Simulation summary

antiperovskite Mn3AgN (space group Pm-3m, #221) by r2SCAN+rVV10 (remark: not the ground state) -> magnetization M 2.2 Bohr magnetons per atom
HfVSe2Te2 (space group P-6m2) by rVV10 -> magnetization M 0.2 Bohr magnetons per atom
Cr2IrAu5 (space group I4/mmm, #139) by HSE -> magnetization M 1.0 Bohr magnetons per atom
FeSi-type MnSi, (001) biaxial strain, ε = +1.5% by v2-sregTM -> magnetization M 0.5 Bohr magnetons per atom; vs experiment: unstrained MnSi (P213): saturation moment per atom 0.2 μB (magnetization measurement)
YBaCuFeO5 (space group P4mm, #99), +2% strain along the [001] axis, no transverse cell relaxation by r²SCAN (remark: not the ground state) -> magnetization M 0.5 Bohr magnetons per atom
FeTaO4 (space group I-4m2, #119), (001) biaxial strain, ε = -3.6% by r²SCAN -> magnetization M 0.0 Bohr magnetons per atom
ScTiRuFe (space group F-43m, #216) by LDA -> magnetization M 0.0 Bohr magnetons per atom
FeIr3 (space group P2/m) by optB88-vdW -> magnetization M 0.0 Bohr magnetons per atom
Fe3ZnC (space group Pm-3m) by r²SCAN -> magnetization M 1.4 Bohr magnetons per atom
Ni2Cu (space group P-3m1, #164) by HSE -> magnetization M 0.5 Bohr magnetons per atom
CrAlS3 (space group Cmc21, #36), using the CrAlSe3 cell parameters by r2SCAN+rVV10 -> magnetization M 0.6 Bohr magnetons per atom
hexagonal Fe3Sn, (0001) biaxial strain, ε = +1.2% by r²SCAN -> magnetization M 2.0 Bohr magnetons per atom; vs experiment: unstrained Fe3Sn (P63/mmc): saturation moment per atom 1.7 μB (single crystal, 2 K, SQUID magnetometry)
MnSiO3 (space group R-3, #148), (0001) biaxial strain, ε = +1.6% by HISS -> magnetization M 0.0 Bohr magnetons per atom
Co3Si (space group Fm-3m) by optB88-vdW -> magnetization M 0.9 Bohr magnetons per atom
FeMn4 (space group I4/m), at 4 GPa by r2SCAN+SOC -> magnetization M 0.0 Bohr magnetons per atom
MoVS2Se2 (space group P3m1, #156), at 2 GPa by r2SCAN+D3(BJ) -> magnetization M 0.2 Bohr magnetons per atom
LaTi2Ga2 (space group I4/mmm) by HSE -> magnetization M 0.6 Bohr magnetons per atom
Ta3Ti2N5 (space group P-6m2, #187) by r²SCAN -> magnetization M 0.2 Bohr magnetons per atom
CrPbS2 (space group R-3m) by HSE -> magnetization M 0.7 Bohr magnetons per atom
VNi2Si2 (space group I4/mmm) by HSE -> magnetization M 0.2 Bohr magnetons per atom
MnGa (space group P213) by HSE -> magnetization M 2.0 Bohr magnetons per atom
Zr2CrN (space group P-3m1, #164) by LDA -> magnetization M 0.0 Bohr magnetons per atom
Cs2NaFeCl6 double perovskite (space group Fm-3m, #225), +2.25% [001]/[110] shear strain by GGA-PBEsol -> magnetization M 0.5 Bohr magnetons per atom
γ′-Ni3Al (space group Pm-3m), +1.2% biaxial strain in the (110) plane by r2SCAN+rVV10 -> magnetization M 0.2 Bohr magnetons per atom; vs experiment: unstrained Ni3Al (Pm-3m): saturation moment per atom 0.0563 μB (magnetization measurement)